DFT results

At the HSE06@PBE level, LaLiO6Sn2 (Fm-3m, no. 225) shows a theoretical direct band gap of 3.133 eV.

According to HSE06@PBE, cubic strontium difluoride (Fm-3m, no. 225) has a theoretical direct band gap of 9.206 eV.

According to HSE06, K2O7Zn6 (P42/mnm, no. 136) (biaxially strained by -0.75% in the (100) plane) has a theoretical direct band gap of 2.508 eV.

According to rev-vdW-DF2, ordered MoSe1.5Te0.5 (P3m1, no. 156) (biaxially strained by +0.8% in the (0001) plane) has a theoretical direct band gap of 0.967 eV. When MoSe1.5Te0.5 (alloy, P63/mmc) is measured, the optical gap is 1.42 eV (1 layer, photoluminescence peak).

According to HSEsol, ordered Si0.5Ge0.5 (Pmma, no. 51) has a theoretical direct band gap of 1.115 eV.

At the MS2 level, barium aluminum tantalate (Ba2AlTaO6) (P4/mmm, no. 123) shows a theoretical direct band gap of 1.448 eV.

At the HSE06@PBE level, aluminium tantalate (AlTaO4) (P-4m2, no. 115) shows a theoretical direct band gap of 4.966 eV.

At the GW (G0W0@PBEsol) level, wurtzite aluminium antimonide ((0001) plane strained biaxially by -4.5%, remaining dimensions unchanged) shows a theoretical direct band gap of 2.218 eV. Experimentally, unstrained AlSb (F-43m) has a smallest direct gap of 2.22 eV.

According to optB88-vdW, Al2N3Y (P-3m1, no. 164) has a theoretical direct band gap of 1.481 eV.

According to PBE+D3(BJ), ordered In0.5Ga0.5N (Cm, no. 8) (uniaxial [001] strain of +1%) has a theoretical direct band gap of 0.449 eV. In experiments on In0.5Ga0.5N (alloy, wurtzite, P63mc), the band gap is 1.75 eV (film, 295 K, optical absorption).

At the HSE06@PBE level, ordered CdS0.5Se0.25Te0.25 (Cm, no. 8) ((001) plane strained biaxially by -3%, remaining dimensions unchanged) shows a theoretical direct band gap of 1.239 eV.

According to r²SCAN, a 2D sheet of BrGe2P (in-plane strain: +1%, biaxial) has a theoretical direct band gap of 1.372 eV.